crystal; symmetry; system; functional; remark; result; measured
MnNb4C2S4; P2/m, No. 10; Br-on-S substitution (4-fold site), 25% Br; DFT (PBEsol); -; "lattice parameter a 5.754 Å; b-axis length 3.292 Å; c lattice constant 9.068 Å; doped-site bond distance d_avg, averaged over the 4 nearest neighbours 2.765 Å; change in average atomic volume 8.926 %"; -
tungsten carbide W2C; P-31m, No. 162; -; r2SCAN meta-GGA; -; "lattice parameter a 5.242 Å; c lattice constant 4.735 Å"; a = 5.185, c = 4.723 Å (ε-Fe2N type, powder, sintered at 1920 K, composition about WC0.43-0.45, neutron diffraction)
Ba3Zr2O7; I4/mmm; -; r2SCAN meta-GGA; -; "lattice parameter a 4.203 Å; c lattice constant 21.85 Å"; -
WMoSe2Te2; P3m1; Bi substituting for Te (next to 3 W), 1 in 8; rev-vdW-DF2; -; "lattice parameter a 3.415 Å; c lattice constant 13.60 Å; doped-site bond distance d_avg, averaged over the 3 nearest neighbours 2.884 Å; change in average atomic volume -0.064 %"; -
zinc-blende ZnS; -; -; DFT (PBE); -; "lattice parameter a 5.440 Å; ρ 4.020 g/cm³; average distance from each atom to its closest neighbor 2.356 Å; closest atom–atom distance 2.356 Å"; a = 5.42 Å (zinc blende, 300 K), density 4 g/cm³ (sphalerite, 298 K)
iridium platinum silicide IrPtSi2; Pmc2_1, No. 26; -; DFT (PBEsol); -; "lattice parameter a 3.544 Å; b-axis length 6.020 Å; c lattice constant 5.437 Å; ρ 12.70 g/cm³; average distance from each atom to its closest neighbor 2.408 Å; closest atom–atom distance 2.398 Å"; -
Ti2N2ClBr; Pmm2, No. 25; -; PBE+D3(BJ); -; "lattice parameter a 3.298 Å; b-axis length 3.925 Å; c lattice constant 8.026 Å; ρ 3.822 g/cm³; average distance from each atom to its closest neighbor 2.174 Å; mean layer spacing 8.026 Å"; -
SnSi; Pmma; Ga substituting for Si, 25% Ga; DFT (PBE); -; "lattice parameter a 4.038 Å; b-axis length 4.375 Å; c lattice constant 6.364 Å; doped-site bond distance d_avg, averaged over the 4 nearest neighbours 2.556 Å; change in average atomic volume 1.454 %"; -
Ag-Cu-Al compound AgCuAl2; P4mm, No. 99; Li-on-Ag substitution, 25% Li; rev-vdW-DF2; -; "lattice parameter a 2.799 Å; c lattice constant 7.714 Å; doped-site bond distance d_avg, averaged over the 12 nearest neighbours 2.802 Å; change in average atomic volume -0.832 %"; -
NiPS3; C2/m; -; PBE+D3(BJ); not the ground state; "lattice parameter a 5.770 Å; b-axis length 9.985 Å; c lattice constant 6.461 Å; ρ 3.477 g/cm³; average distance from each atom to its closest neighbor 2.125 Å; ∠(a, c) of the conventional cell 107.5 degrees"; a = 5.812 Å (on the paper's own axes)
GaIn3Te2Se2; P3m1, No. 156; Ge-on-In substitution (next to 1 In and 3 Se), 1 in 12; PBE+D3(BJ); -; "lattice parameter a 4.114 Å; c lattice constant 16.63 Å; doped-site bond distance d_avg, averaged over the 4 nearest neighbours 2.628 Å; change in average atomic volume -0.469 %"; -
InGa6AlN8; Pm; C substituting for N (site 6 of 8), 6.25% C; DFT (PBEsol); -; "lattice parameter a 5.250 Å; b-axis length 3.215 Å; c lattice constant 11.21 Å; doped-site bond distance d_avg, averaged over the 4 nearest neighbours 1.958 Å; change in average atomic volume 0.895 %"; -
CuPt-ordered GaAs0.5Sb0.5; -; -; DFT (PBE); -; "lattice parameter a 4.235 Å; c lattice constant 20.75 Å"; -
fct PtFe; -; -; DFT (PBEsol); -; "lattice parameter a 2.684 Å; c lattice constant 3.720 Å; ρ 15.55 g/cm³; average distance from each atom to its closest neighbor 2.657 Å; closest atom–atom distance 2.657 Å"; "a = 2.722, c = 3.7 Å; PtFe (tetraferroplatinum, tetragonal, P4/mmm): density 15.16 g/cm³"
hafnium vanadium nitride HfVN2; Pmmn, No. 59; -; DFT (PBE); -; "lattice parameter a 2.993 Å; b-axis length 5.332 Å; c lattice constant 5.116 Å; ρ 10.47 g/cm³; average distance from each atom to its closest neighbor 2.146 Å; closest atom–atom distance 2.124 Å"; -
Ti-Ta-Al compound TiTaAl4; Imma, No. 74; Sn-on-Al substitution (site 2 of 4), 1 in 16; DFT (PBE); -; "lattice parameter a 4.012 Å; b-axis length 3.971 Å; c lattice constant 24.72 Å; doped-site bond distance d_avg, averaged over the 12 nearest neighbours 2.883 Å; change in average atomic volume 2.082 %"; -
gallium phosphide GaP; -; -; DFT (PBEsol); -; "lattice parameter a 5.436 Å; ρ 4.163 g/cm³; average distance from each atom to its closest neighbor 2.354 Å; closest atom–atom distance 2.354 Å"; a = 5.451 Å (zincblende, 300 K), density 4.14 g/cm³ (zincblende, 300 K)
magnesium zinc oxide Mg5ZnO6; Cmmm, No. 65; -; DFT (PBEsol); -; "lattice parameter a 4.221 Å; b-axis length 12.67 Å; c lattice constant 4.221 Å; ρ 4.163 g/cm³; average distance from each atom to its closest neighbor 2.102 Å; closest atom–atom distance 2.094 Å"; -
ordered In0.5Al0.5P; I-4m2, No. 119; Fe-on-Al substitution, 1 in 8; DFT (PBE); -; "lattice parameter a 8.091 Å; c lattice constant 11.44 Å; doped-site bond distance d_avg, averaged over the 4 nearest neighbours 2.371 Å; change in average atomic volume -0.489 %"; -
HP3-SiS2; -; -; DFT (PBE); -; "lattice parameter a 5.641 Å; c lattice constant 8.727 Å; ρ 2.205 g/cm³; average distance from each atom to its closest neighbor 2.157 Å; closest atom–atom distance 2.157 Å"; "a = 5.42, c = 8.718 Å (X-ray diffraction); SiS2 (orthorhombic, Ibam): density 2.02 g/cm³"
PbSiC2; P-4m2; Al substituting for Pb, 1 in 8; DFT (PBEsol); -; "lattice parameter a 3.324 Å; c lattice constant 4.847 Å; doped-site bond distance d_avg, averaged over the 4 nearest neighbours 2.041 Å; change in average atomic volume -2.401 %"; -
Ca2PI; R-3m, No. 166; -; r2SCAN meta-GGA; -; "lattice parameter a 4.307 Å; c lattice constant 22.29 Å"; a = 4.31 Å
rock-salt AgCl; Fm-3m; Cd substituting for Ag, 1 in 16; DFT (PBEsol); -; "lattice parameter a 5.469 Å; doped-site bond distance d_avg, averaged over the 6 nearest neighbours 2.697 Å; change in average atomic volume 1.389 %"; -
Mn3Ba2As2O2; I-4m2, No. 119; Te-on-As substitution, 1 in 8; DFT (PBEsol); -; "lattice parameter a 4.055 Å; c lattice constant 20.08 Å; doped-site bond distance d_avg, averaged over the 4 nearest neighbours 2.631 Å; change in average atomic volume 1.474 %"; -